Calculated properties

rev-vdW-DF2 run on Na₂HgO₂ [I4/mmm, #139] finished: volume per atom = 15.6 Å³/atom [experiment: volume 15.58 Å³/atom (diffraction)]